r2SCAN+rVV10 predicts that Nd3TaO7 in Cmcm has a bulk modulus of 144 GPa.
r2SCAN+rVV10 gives KSnO2 in P21/c a bulk modulus of 27 GPa.
Experiment gives WB (I41/amd) a bulk modulus of 381 GPa (powder, radial X-ray diffraction in a diamond anvil cell to 36 GPa). DFT-PBEsol predicts that α-WB has a bulk modulus of 362 GPa.
DFT-r2SCAN predicts that ordered In0.25Al0.75Te in P63mc has a bulk modulus of 17 GPa.
DFT-r2SCAN gives La2Pt4Cu3 in Cmce a bulk modulus of 132 GPa.
DFT-r2SCAN predicts that Tm4HgS2 in Cmcm has a bulk modulus of 87 GPa.
r2SCAN+U+rVV10 gives BaTiF6 in Fm-3m a bulk modulus of 46 GPa.
DFT-r2SCAN predicts that Gd4Mo4O11 in Pbam has a bulk modulus of 178 GPa.
DFT-r2SCAN gives YReO4 in Cmcm a bulk modulus of 173 GPa.
DFT-r2SCAN gives Y3ScO6 in R-3 a bulk modulus of 156 GPa.
DFT-r2SCAN gives CuV2O6 in P-1 a bulk modulus of 42 GPa.
DFT-r2SCAN predicts that Ag2InAlSe2S2 in C2 has a bulk modulus of 57 GPa.
DFT-r2SCAN gives AlSiO3 in P-31m a bulk modulus of 167 GPa.
DFT-r2SCAN gives AgZnGa in P3m1 a bulk modulus of 85 GPa.
DFT-r2SCAN gives NaCa3RuO6 in R-3c a bulk modulus of 113 GPa.
DFT-r2SCAN predicts that KAuSe2 in P4/mbm has a bulk modulus of 25 GPa.
r2SCAN+rVV10 predicts that MgBeSn2P4 in I-4 has a bulk modulus of 72 GPa.
DFT-r2SCAN gives LiGdTe2 in R-3m a bulk modulus of 33 GPa.
DFT-r2SCAN gives Dy3GaTe2 in C2/m a bulk modulus of 59 GPa.
r2SCAN+rVV10 predicts that RaZnBi2 in I4/mmm has a bulk modulus of 38 GPa.
r2SCAN+rVV10 gives Sc5Si2Sb2 in Cmce a bulk modulus of 82 GPa.
r2SCAN+rVV10 gives Mg2CdZn2Te5 in I-4m2 a bulk modulus of 44 GPa.
r2SCAN+U predicts that Ac3Fe2O9 in P-3m1 has a bulk modulus of 145 GPa.
DFT-r2SCAN predicts that Ca2NH in Fd-3m has a bulk modulus of 59 GPa.
DFT-r2SCAN predicts that Ti2PtN in Cmcm has a bulk modulus of 230 GPa.
DFT-r2SCAN predicts that Pd8Ge in I4/mmm has a bulk modulus of 183 GPa.
DFT-r2SCAN gives Ca3Tm2Ge3O12 in Ia-3d a bulk modulus of 121 GPa.
r2SCAN+rVV10 gives Li2Ti4O9 in P-3c1 a bulk modulus of 146 GPa.
DFT-r2SCAN predicts that LaSnSbO6 in P312 has a bulk modulus of 140 GPa.
DFT-r2SCAN predicts that Sr2Ta2O7 in C2/m has a bulk modulus of 89 GPa.
DFT-r2SCAN gives Pd2Al in Pnma a bulk modulus of 175 GPa.
DFT-PBEsol gives Ag3O in P-31m a bulk modulus of 124 GPa.